Calculated properties

formula; symmetry; case; method; remark; result; experiment
B2 CoFe; Pm3̄m; -; r²SCAN; -; "density of states within about 0.2 eV of the Fermi level 0.411 states/eV per atom; mean Fermi velocity 5.339 10⁵ m/s; spin polarisation near the Fermi level -33.62 %; largest spin moment on one atom 3.012 μB"; ordered moment 3.05 μB (ordered CsCl type, for Fe, approximate)
Ga2Se2Te; -; sheet; r²SCAN; -; density of states within about 0.2 eV of the Fermi level 0.232 states/eV per atom; -
TiCo₂Al; P4/mmm; -; PBE; -; "density of states within about 0.2 eV of the Fermi level 0.429 states/eV per atom; mean Fermi velocity 3.335 10⁵ m/s; spin polarisation near the Fermi level 68.52 %; largest spin moment on one atom 0.640 μB"; TiCo2Al (Fm-3m): ordered moment 0.35 μB (for Co)
Zr₂TiMoN₄; I4̄m2; +1% biaxial strain in the (001) plane; LDA; -; density of states within about 0.2 eV of the Fermi level 0.572 states/eV per atom; -
Co2PdSi6; P-3m1; -; PBE; -; density of states within about 0.2 eV of the Fermi level 0.257 states/eV per atom; -
Ag₅AuSn₂; Pmm2; -; rSCAN; -; density of states within about 0.2 eV of the Fermi level 0.284 states/eV per atom; -
GeAs2S2Te2; I-4m2; on the lattice of GeSb2S2Te2; PBE; -; density of states within about 0.2 eV of the Fermi level 0.569 states/eV per atom; -
CoNiCu₂; P3m1; -2.4% biaxial strain in the (0001) plane; PBE; -; "density of states within about 0.2 eV of the Fermi level 0.638 states/eV per atom; spin polarisation near the Fermi level -34.27 %; largest spin moment on one atom 1.644 μB"; -
tistarite (titanium sesquioxide); -; +0.5% uniaxial strain along [11-20]; LDA; doubtful; density of states within about 0.2 eV of the Fermi level 0.423 states/eV per atom; -
HgSnS₂; P4mm; -; PBE; doubtful; density of states within about 0.2 eV of the Fermi level 0.202 states/eV per atom; -
VSnSe₄; P3̄m1; +3.6% shear strain between [1-100] and [0001]; LDA (VWN); -; "density of states within about 0.2 eV of the Fermi level 0.463 states/eV per atom; spin polarisation near the Fermi level 63.42 %; largest spin moment on one atom 1.178 μB"; -
bcc elemental iron; Im3̄m; -1.2% uniaxial strain along [001]; LDA; -; "density of states within about 0.2 eV of the Fermi level 0.977 states/eV per atom; mean Fermi velocity 4.109 10⁵ m/s; spin polarisation near the Fermi level 43.51 %; largest spin moment on one atom 2.112 μB"; unstrained Fe (Im-3m): ordered moment 2.18 μB (for Fe, spin moment, 3d plus 4s, neutron diffraction)
GeSnC2; R3m; -; PBEsol; -; density of states within about 0.2 eV of the Fermi level 0.089 states/eV per atom; -
ordered GaP₀.₇₅As₀.₂₅; R3̄m; on the lattice of In4P3As; RPBE; -; density of states within about 0.2 eV of the Fermi level 0.558 states/eV per atom; -
Ta₂VN₃; P6̄; -; LDA; doubtful; density of states within about 0.2 eV of the Fermi level 0.183 states/eV per atom; -
CuZn₃O₄; P3m1; on the lattice of CdZn3O4; PBE; -; "density of states within about 0.2 eV of the Fermi level 0.458 states/eV per atom; spin polarisation near the Fermi level -45.77 %; largest spin moment on one atom 0.330 μB"; -
ordered Ti₃Ga₀.₅Al₀.₅C; P4/mmm; -; PBE; -; density of states within about 0.2 eV of the Fermi level 0.589 states/eV per atom; -
Cu₂TlSe₂; I4/mmm; +2.4% biaxial strain in the (100) plane, other dimensions held; PW91; -; density of states within about 0.2 eV of the Fermi level 0.455 states/eV per atom; -
Ta₅Nb; P2/m; -; r²SCAN; -; density of states within about 0.2 eV of the Fermi level 1.245 states/eV per atom; -
BaFe₂TiO₆; P4/mmm; -; PBEsol; doubtful; "density of states within about 0.2 eV of the Fermi level 0.612 states/eV per atom; spin polarisation near the Fermi level -71.67 %; largest spin moment on one atom 2.397 μB"; -
Fe4GaAlB4; Cmmm; spins ferromagnetic; PBE; -; "density of states within about 0.2 eV of the Fermi level 0.374 states/eV per atom; spin polarisation near the Fermi level -1.62 %; largest spin moment on one atom 1.375 μB"; -
rocksalt zinc(II) sulfide; -; -; PBEsol; -; "density of states within about 0.2 eV of the Fermi level 0.136 states/eV per atom; energy relative to the P63mc (form 1) structure 270.6 meV/atom"; -
TaVS₅; I4mm; at 6 GPa; r²SCAN; -; density of states within about 0.2 eV of the Fermi level 0.458 states/eV per atom; -
TaW3Mo3; Cm; +1% biaxial strain in the (001) plane; LDA; -; density of states within about 0.2 eV of the Fermi level 0.456 states/eV per atom; -
Zr2Ti2NbN5; Immm; -; r²SCAN; -; density of states within about 0.2 eV of the Fermi level 0.404 states/eV per atom; -
WReTe₄; P6̄m2; -; rev-vdW-DF2; -; "density of states within about 0.2 eV of the Fermi level 0.577 states/eV per atom; spin polarisation near the Fermi level 16.66 %; largest spin moment on one atom 0.384 μB"; -
SbTe₃; R3m; -; PBE+D3; -; "density of states within about 0.2 eV of the Fermi level 0.644 states/eV per atom; mean Fermi velocity 7.488 10⁵ m/s"; -
AuSn₂; I4/mmm; -; RPBE; -; "density of states within about 0.2 eV of the Fermi level 0.367 states/eV per atom; mean Fermi velocity 9.544 10⁵ m/s"; -
SbGa₃P₄; R3m; -; PBE+D3(BJ); -; density of states within about 0.2 eV of the Fermi level 0.329 states/eV per atom; -
BFO (BiFeO₃); R3c; spins ferromagnetic; PBEsol; -; "density of states within about 0.2 eV of the Fermi level 0.581 states/eV per atom; largest spin moment on one atom 2.823 μB"; BiFeO3 (R3c): ordered moment 3.75 μB (for Fe)
Ag5Pd3; I4/mmm; -; PBE; -; density of states within about 0.2 eV of the Fermi level 0.351 states/eV per atom; -
ordered In₀.₅Al₀.₅As₀.₅Sb₀.₅; R3m; on the lattice of GaAlAsSb; PBE; -; density of states within about 0.2 eV of the Fermi level 0.033 states/eV per atom; -